First-principles data

[DFT (r2SCAN)] Pr5Si3O12N (space group Pm): heat of formation = -3.4 eV atom⁻¹
[DFT (r2SCAN)] RaCu2S2 (space group Fmmm): magnetization M = 0.0 μB/atom
[DFT (r2SCAN)] Ta5Si3B (space group P6_3/mcm): mean atomic volume = 15 Å3/atom
[r2SCAN+D4] AuTeCl7 (space group P-1): mean atomic volume = 29 Å3/atom; vs experiment: volume = 28.47 Å³/atom (diffraction)
[DFT (PBE)] Heusler TmPd2In: calculated density = 10.76 g/cm^3, N(E_F) = 0.48 per eV per atom
[DFT (PBE)] Pt2Al5O10H3 (space group R-3m): calculated density = 6.36 g/cm^3, formation energy with respect to competing phases = 20 meV/atom, cohesive energy (E_coh) = 5.45 eV atom⁻¹, N(E_F) = 0.06 per eV per atom
[DFT (r2SCAN)] Be2TiO4 (space group R-3), (21-31) surface: E_vac − E_VBM = 7.8 eV
[r2SCAN+rVV10] TlAg2BaTe4 (space group I4mm): magnetization M = 0.0 μB/atom